Simulation summary

Formula; Space group; System; Theory; Remark; Result; lab value
MnSe2; Pa-3, no. 205; ISPIN = 1; PBE; doubtful; density of states within about 0.4 eV of the Fermi level 1.317 states/eV per atom; -
SnSiC2; P3m1; -; LDA; -; "hole mass (harmonic mean over directions) 0.543 m_e; shear modulus (Hill average) 134.7 GPa; Young's modulus (Hill average) 323.1 GPa; elastic constant C11 371.4 GPa; elastic constant C12 97.37 GPa"; -
In2NP; P-3m1; -; r2SCAN; -; "density of states within about 0.2 eV of the Fermi level 0.343 states/eV per atom; mean Fermi velocity 7.397 10⁵ m/s"; -
Mo3RuNi2Si3; P3m1, no. 156; -; PBE; -; volume 15.2 Å³ per atom; -
TiIrCoAl; Pmmm; -; PET-OMat-S (machine-learned potential); -; volume 13.7 Å³ per atom; -
Hg2Zn5STe6; R3m; -; Stillinger-Weber (force field); -; volume 28.3 Å³ per atom; -
cubic SrVO3; Pm-3m, no. 221; ε_biax = -0.5% in the (110) plane; PET-OMat-S (machine-learned potential); -; "energy relative to the unstrained cell 0.557 meV/atom; mean in-plane stress, positive in tension -1.510 GPa"; -
AlB3N4; Imm2, no. 44; pressurized to 1.5 GPa; GFN1-xTB (tight binding); -; electron effective mass 0.92 electron masses; -
ordered Hf0.5Zr0.5C; R-3m, no. 166; ε_biax = -1% in the (0001) plane; PBEsol; -; strain normal to the (0001) plane 0.565 %; -
Ag3Sb; Pmm2; -; r2SCAN; -; "lattice constant a 3.245 Å; lattice constant b 4.700 Å; lattice constant c 5.166 Å; density 9.386 g/cm³; mean distance to the nearest neighbour 2.917 Å"; a = 2.979, b = 4.813, c = 5.215 Å (diffraction, on the paper's own axes), density = 9.74 g/cm³ (dyscrasite)
BaPdO2; P4/mmm, no. 123; -; PBE; -; formation energy -1.53 eV per atom; -
CuGe2SnO5; P3m1; +1.5% uniaxial strain along [1-100], other dimensions held; rev-vdW-DF2; -; "density of states within about 0.2 eV of the Fermi level 0.269 states/eV per atom; energy relative to the unstrained cell 1.559 meV/atom; uniaxial stress, positive in tension 2.476 GPa"; -
BN; F-43m, no. 216; -; GW (G₀W₀@PBE); -; theoretical band gap 6.05 eV; band gap = 6.22 eV (zincblende)
AuAlHf2O6; Pmm2; at 5 GPa; PET-MAD-S 1.6 (machine-learned potential); -; volume 12.7 Å³ per atom; -
Mg2Bi; P6/mmm, no. 191; -; PBE; -; mean Fermi velocity 8.967 10⁵ m/s; -
NaLiTa2Se6; R32, no. 155; -; PBEsol; -; volume 22.7 Å³ per atom; -